Simulation summary

Formula & Symmetry & Case & Theory & Calculated energy band gap [eV] & observed \\
\hline
HgZn3S4 & Cm & - & MVS & 2.3 & - \\
D019 Fe3Sn & P6_3/mmc, no. 194 & under +3.6% shear between [11-20] and [0001] & HSE & 0.0 & - \\
rhombohedral Al4PAs2Sb & R3m, no. 160 & at 3 GPa & HSE12s & 0.8 & - \\
Sn2TiS3Se3 & P3m1 & at 1 GPa & PBEsol+DMFT & 0.4 & - \\
Zr2N2S & I4/mmm & - & HSE12 & 2.5 & Zr2N2S (P63/mmc): optical gap 2.9 eV (film, nanostructure, 99 nm, ellipsometry) \\
rhombohedral NbAl5 & R-3c, no. 167 & - & HISS & 0.0 & - \\
orthorhombic iron diselenide & - & at 4 GPa & HSE & 1.6 & FeSe2 (Pnnm) at ambient pressure: band gap 0.9 eV \\
Sc2ZrGaN & P4/mmm & - & SCAN+rVV10 & 0.0 & - \\
tetragonal Hf2O & P4_2/mnm, no. 136 & - & DFT-LDA & 0.0 & - \\
MoAl2Cu & Pmmm & - & HISS & 0.0 & - \\
rhombohedral Sn5SSe3Te & R3m, no. 160 & +0.75% axial strain in the [0001] direction & HISS & 0.4 & - \\
cubic Ba2ZnSeO6 & Fm-3m, no. 225 & - & HSEsol+SOC & 1.4 & - \\
Ba2WO5 & Pnma & +1.2% uniaxial strain along [100] & RS-DDH & 5.0 & unstrained Ba2WO5 (Pnma): band gap 3.9 eV (powder, UV-vis diffuse reflectance) \\
orthorhombic GeSi4C5 & Imm2, no. 44 & - & HSE & 2.2 & - \\
tetragonal LaMg2Zn2 & I4/mmm, no. 139 & - & HSE & 0.0 & - \\
AgAl5 & P1 & on the lattice of MgAl5 & AM05 & 0.0 & - \\
cubic Ni3PtAl8 & Pm-3m, no. 221 & - & HSE & 0.0 & - \\
tetragonal GaAl2P2As & I-4m2, no. 119 & - & B1WC & 2.2 & - \\
hexagonal Ta4Pt3 & P6/mmm, no. 191 & - & HSE12s+SOC & 0.0 & - \\
Sn3MgO4 & Amm2 & - & mTASK & 2.3 & - \\
rhombohedral BaIr2Co & R3m, no. 160 & - & GGA-PBEsol & 0.0 & - \\
cubic Sc3FeO & Pm-3m, no. 221 & -0.5% isotropic strain within the (111) plane & GGA-PBEsol & 0.0 & - \\
Zn3PI3 & Pm & -3.6% uniaxial strain along [100] & HSE & 3.0 & - \\
monoclinic MgCd2HgTe4 & Pm, no. 6 & at 6 GPa & HSE & 1.6 & - \\
hexagonal Zr3CuAl3Sn2 & P-62m, no. 189 & with the lattice vectors of Zr3CuAl3Ge2 & r2SCAN+SOC & 0.0 & - \\
TaRu2 & Cmmm & - & HSE12 & 0.0 & - \\
rhombohedral In4GaNSb4 & R3m, no. 160 & - & HSE & 0.0 & - \\
tilasite (CaMgAsO4F) & - & at 8 GPa & RS-DDH & 8.4 & - \\
zinc telluride (ZnTe) & - & under uniaxial strain of +2.4% in the [001] direction, other dimensions fixed & DD-RSH-CAM & 2.2 & unstrained ZnTe (cubic, F-43m): band gap 2.28 eV (300 K, direct) \\
trigonal SnH & P-3m1, no. 164 & - & r2SCAN+rVV10 & 0.4 & - \\
wurtzite MgSe & P63mc & - & mBJ & 4.0 & MgSe (zinc blende, F-43m): band gap 4.05 eV (300 K) \\
rhombohedral In4GaP2Sb3 & R3m, no. 160 & +2% isotropic strain within the (0001) plane & B3PW91 & 0.2 & - \\